DFT results

[r2SCAN+SOC] orthorhombic Al3AgTi2 [Cmmm]: electronic DOS in a window of about ±0.2 eV centered on the Fermi energy = 0.445 states/eV per atom
[PBEsol] hexagonal InZr4C2S [P-6m2], neutral antisite Zr on the In sublattice, 32-atom cell: electronic DOS in a window of about ±0.4 eV centered on the Fermi energy = 0.402 states/eV per atom
[PBE0-1/3] alpha-MoNiO4, Li dopant on a Mo site (site 1 of 2), 1 in 4 (remark: doubtful: the cells may be in different spin or electronic states, so their differences needn't come from the stated change): calculated widest band gap in the vicinity of the Fermi level = 3.834 eV, calculated energy gap between occupied and unoccupied states = 3.834 eV, net spin magnetization integrated over the cell = 5 μ_B; vs experimental value: undoped MoNiO4 (monoclinic alpha-MoNiO4, C2/m): band gap = 2.35 eV (powder, UV-Vis absorption)
[HISS+SOC] cubic BaSiF6 (001) [Fm-3m], 12.8 Å film: conduction band minimum below the vacuum level = 1.3 eV